Computed values

1. SnO2 [P6222]: PBE volume per atom 23.1 Å3/atom; vs observed: SnO2 (P42/mnm): volume = 11.91 Å³/atom (diffraction)
2. TlHF2 [P4/mmm]: PBE volume per atom 18.9 Å3/atom
3. CuCrHfSe4 [P2/m], +1% uniaxial strain along [001]: PET-OMat-S (machine-learned potential) volume per atom 21.0 Å3/atom
4. BaPbZr2O6 [Pmm2]: PBEsol volume per atom 14.5 Å3/atom
5. Ni2Si [Fm-3m]: LDA volume per atom 11.7 Å3/atom; vs observed: Ni2Si (P63/mmc): volume = 10.22 Å³/atom (diffraction)
6. Pb3CdTaP4 [P-43m], under 8 GPa pressure: PBEsol volume per atom 24.6 Å3/atom
7. LuTaO4 [Pnc2]: PBEsol (remark: doubtful) volume per atom 12.3 Å3/atom; vs observed: LuTaO4 (P2/c): volume = 11.92 Å³/atom (diffraction)
8. Lu2GaScO6 [P-6m2]: MACE-MPA-0 (machine-learned potential) volume per atom 12.7 Å3/atom
9. CdS [P63/mmc]: PET-OMat-S (machine-learned potential) volume per atom 21.2 Å3/atom; vs observed: CdS (F-43m): volume = 24.81 Å³/atom (diffraction)
10. RuPtCu2Al8 [C2]: SevenNet-l3i5 (machine-learned potential) volume per atom 15.5 Å3/atom
11. SiGe [Pmma]: GFN1-xTB (tight binding) volume per atom 23.1 Å3/atom
12. ordered Cd0.2Hg0.2Zn0.6Te [Cc]: Stillinger-Weber (force field) volume per atom 30.4 Å3/atom
13. ordered Hg0.5Zn0.5Se [P3m1], -0.8% (0001) biaxial strain: r2SCAN volume per atom 25.8 Å3/atom
14. MgO, under 10 GPa pressure: PBE volume per atom 9.0 Å3/atom; vs observed: MgO (Fm-3m) at ambient pressure: volume = 9.34 Å³/atom (diffraction)
15. NaLaHf2S6 [Amm2]: PBE volume per atom 24.7 Å3/atom
16. W2MoGeSi5 [Cm]: optB88-vdW volume per atom 14.2 Å3/atom
17. NbW3Se8 [Pmm2]: GFN1-xTB (tight binding) volume per atom 18.5 Å3/atom
18. YSc2InN4 [I-4m2], +0.75% biaxial strain in the (001) plane: r²SCAN+D3(BJ) volume per atom 12.6 Å3/atom
19. RuCo3Si8 [R-3m], uniaxially strained by +1.2% along [1-100]: PET-OMat-S (machine-learned potential) volume per atom 13.5 Å3/atom
20. ordered Sr0.5Ca0.5TiO3 [I-42m]: optB88-vdW volume per atom 11.8 Å3/atom
21. ordered YSc0.5In0.5N2 [Cm]: PET-OMAD-S (machine-learned potential) volume per atom 13.1 Å3/atom
22. bcc Cr: PBEsol volume per atom 11.1 Å3/atom; vs observed: volume = 11.99 Å³/atom (diffraction)
23. filled skutterudite CeRu4P12, under 4 GPa pressure: LDA volume per atom 14.6 Å3/atom
24. alpha-Ga2O3: PBE volume per atom 10.1 Å3/atom; vs observed: Ga2O3 (C2/m): volume = 10.44 Å³/atom (273 K, diffraction)
25. Y2FeCo3B4 [C222], +1.2% uniaxial strain along [001]: PET-OMAD-S (machine-learned potential) volume per atom 11.6 Å3/atom
26. InGaAlP3 [P3m1], -2% biaxial strain in the (0001) plane: GFN1-xTB (tight binding) volume per atom 22.6 Å3/atom
27. LiCuIn2Se4 [I-4], -1% (001) biaxial strain: PBEsol volume per atom 24.7 Å3/atom
28. PtTl4 [Im-3m], at 2 GPa: LDA volume per atom 25.8 Å3/atom
29. ordered TiSi0.5Ge0.5 [C2/m]: PET-OMAD-S (machine-learned potential) volume per atom 14.8 Å3/atom
30. trigonal Ge2Sb2Te5, uniaxially strained by +1% along [11-20]: optB88-vdW volume per atom 31.9 Å3/atom
31. TaMoC2 [R-3m]: PBEsol volume per atom 10.6 Å3/atom
32. ordered Na0.8Li0.2Br [I4/mmm]: PBE volume per atom 26.3 Å3/atom